First-principles data

Calculations on β-ZrSi with DFT-r2SCAN yield a volume of 17.6 Å³/atom. In experiments on ZrSi (Cmcm), the volume is 17.49 Å³/atom (diffraction).
With r2SCAN+rVV10, we obtain for orthorhombic Ba2InSbSe5 in Cmc2_1, orthorhombic a volume of 29.9 Å³/atom. Experiment gives Ba2InSbSe5 (Cmc21) a volume of 29.56 Å³/atom (153 K, diffraction).
With HSE06+D3, we obtain for monoclinic Li2PbO3 in C2/c, monoclinic a volume of 10.1 Å³/atom.
Calculations on orthorhombic BaSi in Cmcm, orthorhombic with r2SCAN+rVV10 yield a volume of 31.1 Å³/atom. Measurements on it find a volume of 30.97 Å³/atom (diffraction).
Calculations on DyGa2 in P6/mmm with DFT-r2SCAN yield a volume of 20.6 Å³/atom. Experiment gives it a volume of 20.70 Å³/atom (diffraction).
With DFT-r2SCAN, we obtain for rhombohedral TbAl3 in R-3m, rhombohedral a volume of 19.2 Å³/atom.
With DFT-r2SCAN, we obtain for orthorhombic DyMnSi in Pnma, orthorhombic (no spin) a volume of 17.1 Å³/atom.
With DFT-PBE, we obtain for hexagonal LaPt in P6_3/mmc, hexagonal a volume of 26.9 Å³/atom.